DFT results

With DFT-PBEsol, we obtain for hexagonal Y2O3 (space group P-3m1, #164) a V/N of 13 Å^3/atom. Experimentally, Y2O3 (Ia-3) has a volume of 14.81 Å³/atom (diffraction).

With PET-OMat-S+D3(BJ) (machine-learned potential), we obtain for InAl2P3 (space group I-4m2, #119) a V/N of 22 Å^3/atom.

Calculations on 2H-NbS2 (space group P63/mmc) with rVV10 yield a V/N of 20 Å^3/atom.

With DFT-r2SCAN, we obtain for rock-salt KF a V/N of 19 Å^3/atom. Measurements on it find a volume of 19.11 Å³/atom (diffraction).

With DFT-PBEsol, we obtain for rock-salt LuS (space group Fm-3m, #225) a V/N of 19 Å^3/atom. In the lab, LuS (Fm-3m) shows a volume of 19.12 Å³/atom (diffraction).

Calculations on SrLaI4 (space group C2/c, #15) with DFT-PBE yield a V/N of 40 Å^3/atom. In the lab, SrLaI4 (C2/c) shows a volume of 38.87 Å³/atom (diffraction).

Calculations on V4Fe4Bi3Sb (space group P-43m, #215) with DFT-r2SCAN yield a V/N of 17 Å^3/atom.

Calculations on NbW3S4Se4 (space group Cm, #8) with r2SCAN+D3(BJ) yield a V/N of 20 Å^3/atom.

Calculations on WMoSe3S (space group P3m1, #156) with PBE+D3(BJ) yield a V/N of 19 Å^3/atom.

Calculations on YInH6O6 (space group P-6, #174) with SevenNet-l3i5+D3(BJ) (machine-learned potential) yield a V/N of 9 Å^3/atom.

Calculations on Li2ZnSiGeO6 (space group P2, #3) with DFT-PBE yield a V/N of 14 Å^3/atom.

Calculations on Hf2ZrSnO8 (space group P1) with DFT-r2SCAN yield a V/N of 12 Å^3/atom.

Calculations on AgTaS3 (space group Cmcm, #63) with PET-OMat-S (machine-learned potential) yield a V/N of 19 Å^3/atom. In the lab, it shows a volume of 18.39 Å³/atom (diffraction).

Calculations on L21 Ru2FeSn with DFT-PBEsol yield a V/N of 15 Å^3/atom. In the lab, Ru2FeSn (Fm-3m) shows a volume of 14.91 Å³/atom (diffraction).

With PET-MAD-S 1.6 (machine-learned potential), we obtain for Li2Mg (space group Cmcm, #63) a V/N of 21 Å^3/atom.

With DFT-r2SCAN, we obtain for fluorite CdF2 (space group Fm-3m) a V/N of 13 Å^3/atom. Experiment gives it a volume of 13.03 Å³/atom (diffraction).

Calculations on InGaAl2Sb2As2 (space group Pm, #6) with DFT (LDA) yield a V/N of 26 Å^3/atom.

With rev-vdW-DF2, we obtain for ScGeSbTe4 (space group R3m) a V/N of 30 Å^3/atom.

With DFT-PBE, we obtain for rhombohedral perovskite CsGeCl3 a V/N of 34 Å^3/atom.

Calculations on LaZn3PbSi (space group P63/mmc, #194) with DFT-r2SCAN yield a V/N of 21 Å^3/atom.

With DFT-r2SCAN, we obtain for chalcopyrite AgGaTe2 a V/N of 31 Å^3/atom. When it is measured, the volume is 29.51 Å³/atom (diffraction).

Calculations on GeSiO4 (space group Pmmm, #47) with rigid-ion Morse (force field) yield a V/N of 9 Å^3/atom.

With DFT (LDA), we obtain for CaSnGeO5 (space group C2/c, #15) a V/N of 12 Å^3/atom.

With DFT-PBEsol, we obtain for galena (PbS) a V/N of 26 Å^3/atom. Experiment gives it a volume of 25.86 Å³/atom (120 K, diffraction).

With SevenNet-l3i5 (machine-learned potential), we obtain for SnCd2F6 (space group I4/mmm) a V/N of 15 Å^3/atom.

With PBE+D4, we obtain for Li4SSe (space group R-3m, #166) a V/N of 16 Å^3/atom.

With DFT-PBE, we obtain for AgCuAu2Sn2 (space group Immm, #71) a V/N of 20 Å^3/atom.

Calculations on W2GeSi3 (space group Amm2) with DFT-r2SCAN yield a V/N of 14 Å^3/atom.

Calculations on SiGe3O8 (space group P3m1, #156) with rigid-ion Morse (force field) yield a V/N of 20 Å^3/atom.

Calculations on B4 MgO with DFT-PBEsol yield a V/N of 12 Å^3/atom. As measured, MgO (Fm-3m) has a volume of 9.34 Å³/atom (diffraction).

Calculations on Sn3Si2 (space group Cm, #8) with PET-OMat-S (machine-learned potential) yield a V/N of 30 Å^3/atom.

Calculations on TiMoC (space group P3m1, #156) with DFT-PBE yield a V/N of 13 Å^3/atom.